crystal; symmetry; functional; calculated E_g^dir [eV]; experimental value
Gd3O4Br; P4/mmm; r2SCAN; 2.49; -
TlScS2; P63/mmc; r²SCAN+rVV10; 1.94; -
Li4TiS4; I-42m; HSE06; 3.91; -
BaZrSi3O9; P-6c2; r2SCAN; 5.40; -
SrSbS3; Cc; HSE06; 2.48; -
MgZnO2; C2/m; HSE06; 4.80; MgZnO2 (alloy, P63mc): band gap = 4.5 eV (film)
CdHfO3; R-3; HSE06; 4.75; -
PbFCl-type YOCl; -; HSE06; 6.42; -